DFT results

Crystal & Symmetry & System & Theory & Volume [Å³ per atom] & experimental value \\
\hline
SmSF & P4/nmm & - & DFT-r2SCAN & 17.5 & volume 17.18 Å³/atom (diffraction) \\
Ir₂Rh₂Y₃Zr & P4mm, no. 99 & - & DFT-r2SCAN & 19.5 & - \\
Zr5Ge3 & P63/mcm & - & DFT-r2SCAN & 19.8 & - \\
beta-InSe & - & - & r²SCAN+D4 & 30.0 & - \\
MoNbW₃ & Fmm2, no. 42 & uniaxial [010] strain of +1% & DFT-r2SCAN & 16.3 & - \\
Pb2Cu2ZnO2S2 & I4/mmm & - & MACE-MPA-0 (machine-learned potential) & 16.5 & - \\
Laves phase Bi₂Rb & - & - & DFT (LDA) & 34.8 & - \\
Pb₃S₄Zn & R3̄m, no. 166 & - & DFT-HSE06 & 23.8 & - \\
TiW₂ & P6₃/mmc, no. 194 & - & DFT-r2SCAN & 17.2 & - \\
Sc4SnAsTe2 & P2/m & - & DFT-r2SCAN & 24.3 & - \\
CoGeNi₃Pt & P3m1, no. 156 & - & MACE-MPA-0 (machine-learned potential) & 12.3 & - \\
Cu₂HgSSiTe₃ & Pc, no. 7 & - & DFT-PBEsol & 25.1 & - \\
BiGaS & C2/m, no. 12 & under biaxial strain of +1% in the (100) plane & HSE06+D3 & 28.1 & - \\
Li₂MgS₄Si & P1, no. 1 & - & DFT-r2SCAN & 20.8 & - \\
Al₂AuPd & P4/mmm, no. 123 & - & TM & 14.9 & - \\
MAX-phase AlNTi₂ & - & under biaxial strain of -0.75% in the (112̄0) plane & MACE-MPA-0 (machine-learned potential) & 13.0 & - \\